First-principles data

Task: estimate the PET-OMat-S (machine-learned potential) result for K2AlTlI6 [R3].
Answer: cell volume per atom 44.6 Å³/atom

Q: What does vdW-DF-cx give for Mo (biaxial ε<sub>∥</sub> = -1.6%, (110) plane)?
A: The cell volume per atom is 15.1 Å³/atom.
Measurements on unstrained Mo (Im-3m) find a volume of 15.57 Å³/atom (diffraction).

Task: estimate the mBEEF result for tetragonal SrCaCl<sub>4</sub> [P4/mmm].
Answer: cell volume per atom 27.7 Å³/atom

Q: What does r2SCAN give for CaYAgS3 [C2/m]?
A: The cell volume per atom is 22.1 Å³/atom.